DFT results

We ran DD-r²SCANH on GeIBr2 (C2/m) and found that its calculated direct gap Eg,dir is 4.606 eV.
Experimentally, unstrained In2O3 (cubic, Ia-3) has a band gap of 2.8 eV. When In2O3 (Cmc2_1, #36) (+3% equibiaxial strain in (001), other strain components zero) is calculated with r²SCAN+rVV10, the calculated direct gap Eg,dir is 1.508 eV.
When SeZn (F-43m) is measured, the band gap is 2.69 eV (direct). When zinc blende SeZn is calculated with HSE, the calculated direct gap Eg,dir is 2.348 eV.
When Ag2HfO6Se (R3, #146) is calculated with GGA-PBEsol (remark: doubtful: the gap is so narrow that the bands may be crossed or inverted), the calculated direct gap Eg,dir is 0.130 eV.
When LaO6ScW (P312, #149) (cell parameters taken from LaAlWO6) is calculated with revTPSS, the calculated direct gap Eg,dir is 3.693 eV.
When Mo2SeTe7W2 (Cm, #8) ((100) biaxial strain, ε = +2%) is calculated with SOGGA, the calculated direct gap Eg,dir is 0.727 eV.
We ran r²SCAN on Ba3Ga3O14SbSi2 (P321, #150) and found that its calculated direct gap Eg,dir is 4.307 eV.
We ran GW (G₀W₀@r²SCAN) on C34H44 (P-1) (at 1.5 GPa) and found that its calculated direct gap Eg,dir is 3.141 eV.
Experimentally, unstrained CdS (P63mc) has a band gap of 2.42 eV (bulk). We ran r²SCAN on NaCl-type CdS ((110) biaxial strain, ε = -1.5%) and found that its calculated direct gap Eg,dir is 2.299 eV.
In the lab, MoSe2 (P63/mmc) shows a smallest direct gap of 1.57 eV (300 K, A exciton transition energy, exciton binding not added). We ran HLE17 on 3R-MoSe2 and found that its calculated direct gap Eg,dir is 1.430 eV.
When C9H11ClN2O (P-1, #2) (1.5 GPa) is calculated with HISS, the calculated direct gap Eg,dir is 3.874 eV.
We ran EV93 on AgBaN (C2/c, #15) and found that its calculated direct gap Eg,dir is 0.633 eV.
When Ag2BeHfS4 (I-42m, #121) is calculated with r²SCAN0, the calculated direct gap Eg,dir is 3.985 eV.
When Al5PSb4 (I-4, #82) (4.5 GPa) is calculated with HSE, the calculated direct gap Eg,dir is 2.055 eV and the hole effective mass mh* harmonically averaged over directions is 0.272 m_e.
When tetragonal Bi2O9PbTa2 (cell parameters taken from BaBi2Ta2O9) is calculated with GGA-PBEsol, the calculated direct gap Eg,dir is 2.623 eV.
We ran GW (G₀W₀@HSE06) on InBPSb (P3m1) and found that its calculated direct gap Eg,dir is 1.308 eV.
When CP4Si2 (Aea2, #41) (under +1.8% shear between [010] and [100]) is calculated with sX-LDA, the calculated direct gap Eg,dir is 0.930 eV.
We ran HSE06+D3(BJ) on C8H8BrNO2 (P21) (+4.5% shear strain between [100] and [010]) and found that its calculated direct gap Eg,dir is 3.582 eV.
We ran GLLB-SC on chalcopyrite BCuSe2 (+1% equibiaxial strain in (100), other strain components zero) and found that its calculated direct gap Eg,dir is 2.810 eV.
When RhC6N6H3 (P-31m) (+2.4% biaxial strain in the (0001) plane) is calculated with GGA-PBEsol, the calculated direct gap Eg,dir is 5.426 eV.
We ran HSE06+D3 on I6KTa (C2/m, #12) and found that its calculated direct gap Eg,dir is 1.956 eV.
Measurements on unstrained YOF (R-3m) find a band gap of 7.2 eV (powder). When tetragonal YOF (P4/nmm) (on the lattice of PuOF) is calculated with HSE, the calculated direct gap Eg,dir is 6.457 eV.
When BeHg4Te5 (I-4) (+2.4% biaxial strain in the (001) plane, other dimensions held) is calculated with HSEsol, the calculated direct gap Eg,dir is 0.352 eV.
When AgCs3K2Sb2 (R-3m, #166) ((10-10) biaxial strain, ε = -3.6%) is calculated with sX-LDA, the calculated direct gap Eg,dir is 1.535 eV.
When C4H10 (P21/c) (-3.6% biaxial strain in the (001) plane) is calculated with HSE06+D3, the calculated direct gap Eg,dir is 8.508 eV.
When C6H6Se4 (P2_1, #4) (1.5 GPa) is calculated with HSE06+D3, the calculated direct gap Eg,dir is 1.594 eV.
When MgTe3Zn2 (Imm2, #44) is calculated with HSE, the calculated direct gap Eg,dir is 2.583 eV.
When Ca4ClS2Sb (I4/mmm, #139) is calculated with OFR2, the calculated direct gap Eg,dir is 1.365 eV.
When C2N4O4S3 (C2/c, #15) (1.5 GPa) is calculated with DSH, the calculated direct gap Eg,dir is 3.802 eV.
We ran r²SCAN on Ba4Bi2Se (I4/mmm, #139) and found that its calculated direct gap Eg,dir is 0.698 eV.
When CH7Ga3O (P-1, #2) (1.5 GPa) is calculated with HSE06+D3(BJ), the calculated direct gap Eg,dir is 3.695 eV.
When MoO6Pb2Zn (I4/m, #87) is calculated with OFR2, the calculated direct gap Eg,dir is 2.126 eV.